{"formula": "trigonal WSeS", "sg": "No. 156", "case": "substitutional bismuth on the selenium site (Bi_{Se}) (site 3 of 3), 16.7% Bi substitution", "xc": "PBE+D3(BJ)", "a [angstrom]": 3.218, "cell parameter along the c axis [angstrom]": 19.06, "average distance from the dopant site to its 3 nearest neighbors [angstrom]": 2.951, "relative change in volume per atom [%]": 2.204}
{"formula": "rhombohedral GeBi2SeTe3", "sg": "No. 160", "xc": "vdW-DF-C09", "theoretical lowest direct bandgap [eV]": 0.332}
{"formula": "KSrCO3F", "sg": "P-6m2", "xc": "r2SCAN", "volume [Å^3/atom]": 16.0, "experimental value": "volume 16.07 Å³/atom (293 K, diffraction)"}
{"formula": "hexagonal MnBi(10-10)", "sg": "No. 194", "case": "t_film = 14.6 Å", "xc": "r2SCAN", "electronic density of states near the Fermi level (within about 0.2 eV) [states/eV per atom]": 0.374, "largest atomic spin magnetic moment [Bohr magnetons]": 3.901}
{"formula": "monoclinic InGaPAs", "sg": "No. 8", "xc": "PET-OMAD-S (machine-learned potential)", "volume [Å^3/atom]": 24.1}
{"formula": "cubic SrCaTi2O6", "sg": "No. 225", "xc": "r2SCAN", "volume [Å^3/atom]": 11.7}
{"formula": "HfZrTi2O8", "sg": "P2", "case": "neutral Hf-on-Ti antisite (site 1 of 2), 36-atom cell", "xc": "PBE", "average outward relaxation of the first-neighbor shell around the defect [angstrom]": 0.085, "max. displacement of host atoms [angstrom]": 0.108}
{"formula": "tetragonal CoCuAl2(110)", "sg": "No. 123", "case": "t_film = 6.1 Å", "xc": "LDA", "magnetic moment [μ_B/atom]": 0.00}
{"formula": "Si7Ge", "sg": "Cm", "xc": "r2SCAN", "mean nearest-neighbour (NN) distance of silicon for a coordination number of 4 [angstrom]": 2.363, "mean nearest-neighbour (NN) distance of germanium for a coordination number of 4 [angstrom]": 2.388}
{"formula": "tetragonal HfZrCu2Si4", "sg": "No. 99", "xc": "PBE", "a [angstrom]": 3.696, "cell parameter along the c axis [angstrom]": 9.046, "D_calc [g/cm^3]": 6.841, "⟨d_NN⟩ [angstrom]": 2.549, "mean nearest-neighbour (NN) distance of hafnium for a coordination number of 12 [angstrom]": 2.854}
{"formula": "cubic BaF2", "sg": "Fm-3m", "case": "(111) surface, 7.2 Å film", "xc": "HSE06@PBE", "E_vac − E_VBM [eV]": 8.95}
{"formula": "tetragonal TiS2(110)", "sg": "No. 122", "case": "t_film = 5.7 Å", "xc": "PBEsol", "remark": "doubtful: the cells may differ in a second way, such as a distortion that only some of them made, so their differences needn't come from the stated change", "surface energy σ [J/m2]": -0.08}